DFT results

With PBEsol, we obtain for B2 RuAl [Pm-3m] (at 10 GPa) an atomic volume of 13 Å³/atom. In the lab, RuAl (Pm-3m) at ambient pressure shows a volume of 13.39 Å³/atom (diffraction). With PET-OMAD-S (machine-learned potential), we obtain for ilmenite-type MgSiO3 an atomic volume of 9 Å³/atom. When it is measured, the volume is 8.75 Å³/atom (diffraction). With r2SCAN, we obtain for rock-salt GaTe an atomic volume of 25 Å³/atom. In experiments on GaTe (C2/m), the volume is 29.94 Å³/atom (diffraction). Calculations on rock-salt YN with LDA yield an atomic volume of 14 Å³/atom. Measurements on YN (Fm-3m) find a volume of 14.50 Å³/atom (diffraction). With r2SCAN, we obtain for AuAg2In intermetallic [P3m1] an atomic volume of 19 Å³/atom. With r2SCAN, we obtain for TiMoN2 [P-6m2] an atomic volume of 10 Å³/atom. With r2SCAN, we obtain for NbWMo2 intermetallic [Fm-3m] an atomic volume of 16 Å³/atom. Calculations on Ge3Si [P-4m2] (uniaxial strain ε = +1.5% along [001]) with PBE yield an atomic volume of 23 Å³/atom.